According to GLLB-SC, chalcopyrite MgSiP2 [I-42d, #122] (-2.25% uniaxial strain along [001], other dimensions held) has a calculated energy band gap of 2.26 eV. Experimentally, unstrained MgSiP2 (chalcopyrite, I-42d) has a band gap of 2.34 eV (UV-vis-NIR transmittance).
According to r²SCAN+SOC, Lu4HfZrN6 [C2/m] has a N(E) within ~0.4 eV of EF of 0.169 states/eV per atom.